First-principles data

According to AM05, Zr3HfN4 in R-3m, no. 166 (remark: doubtful: it includes the strain energy of another functional's geometry) has a formation energy per atom of -2.1 eV atom⁻¹.

According to rSCAN, TaHfB2 in P4/mmm, no. 123 has a calculated electronic band gap of 0.0 eV.

According to PBEsol, AgAu2Sb in P-6m2, no. 187 has an electronic DOS in a window of about ±0.2 eV centered on the Fermi energy of 0.440 states/eV per atom.

According to r2SCAN, In2Au3 in P-3m1, no. 164 (remark: doubtful: it includes the strain energy of another functional's geometry) has a formation energy per atom of -0.2 eV atom⁻¹.

At the LDA level, Si in Ia-3 (+1% biaxial strain in the (001) plane) shows an energy difference ΔE with respect to the unstrained lattice of 2.007 meV/atom and a direction-averaged in-plane stress σip (positive for tension) of 1.754 GPa.

At the PBEsol level, CuCoLi2O4 in I-4m2, no. 119 shows a volume per atom of 8 A^3/atom.

According to HSE06@PBE, Ca3BaO4 in C2/m, no. 12 (-0.75% (010) biaxial strain) has a calculated electronic band gap of 4.7 eV.

According to LDA, corundum-type gallium(III) oxide (+3% (0001) biaxial strain) has an electron effective mass of 0.20 m_0. As measured, Ga2O3 (alpha (corundum, rhombohedral), R-3c) has an electron mass of 0.297 m_e (film, in the basal plane, infrared ellipsometry).

According to PET-OMat-S (machine-learned potential), AlPtTa6 in P-4m2, no. 115 has an incompressibility of 190 GPa.

According to LAK, Sn2NiAu in P-31m, no. 162 (remark: doubtful) has an electronic DOS in a window of about ±0.4 eV centered on the Fermi energy of 0.400 states/eV per atom.

According to PBEsol, Ti2HfN3 in C2/m, no. 12 (-1.5% (001) biaxial strain) has a longest Ti–X distance (X = first-shell neighbor) of 2.185 angstrom and a relative change in the (001) interplanar spacing of 1.025 %.

According to vdW-DF-cx, β′-ZnCu has an electronic DOS in a window of about ±0.4 eV centered on the Fermi energy of 0.236 states/eV per atom.

At the PBEsol level, ZnMg3O4 in Cmmm, no. 65 shows a volume per atom of 9 A^3/atom.

At the PBE level, PtNiGeSi in Pmn21 shows an electronic DOS in a window of about ±0.2 eV centered on the Fermi energy of 0.261 states/eV per atom.

According to GFN1-xTB (tight binding), SnPb3Se4 in Cmmm, no. 65 has a volume per atom of 25 A^3/atom.

According to PBEsol, a sheet of NbMoSe2Te2 (-3% biaxial strain in its plane) (remark: doubtful) has a work function of 5.0 eV.

According to PBE, In2Co3Te2 in R-3m, no. 166 (NM calculation) has an electronic DOS in a window of about ±0.4 eV centered on the Fermi energy of 1.010 states/eV per atom.

At the PBEsol level, Hf2TaC3 in P-3m1, no. 164 shows an incompressibility of 285 GPa.

According to LDA, HfCs4GeCl12 in R-3m, no. 166 (remark: doubtful) has a directionally averaged hole effective mass (harmonic mean) of 2.156 m_0.

According to LDA, copper iron tin sulfide in Fmm2, no. 42 (+3% (100) biaxial strain) has a max. atomic spin moment ms of 2.771 Bohr magnetons, an energy difference ΔE with respect to the unstrained lattice of 12.52 meV/atom and a direction-averaged in-plane stress σip (positive for tension) of 3.606 GPa.

At the PBEsol level, bcc iron in Im-3m, no. 229 shows an electronic DOS in a window of about ±0.2 eV centered on the Fermi energy of 0.972 states/eV per atom, a ⟨vF⟩ of 3.924 10⁵ m/s, a spin polarisation near the Fermi level of 46.52 % and a max. atomic spin moment ms of 2.244 Bohr magnetons. In the lab, Fe (Im-3m) shows an ordered moment of 2.18 μB (for Fe, net of 3d and 4s parts, neutron diffraction).

At the PET-OMAD-S (machine-learned potential) level, Mo2N in I41/amd (+3.6% biaxial strain in the (001) plane) shows an energy difference ΔE with respect to the unstrained lattice of 43.54 meV/atom and a direction-averaged in-plane stress σip (positive for tension) of 15.82 GPa.

According to PET-MAD-S 1.6+D3(BJ) (machine-learned potential), MgCdZn2Te4 in Pm has a GH of 17.49 GPa and a VRH-averaged elastic modulus E of 46.25 GPa.

According to PET-OMAD-S (machine-learned potential), In4NAs3 in Amm2, no. 38 has a volume per atom of 25 A^3/atom.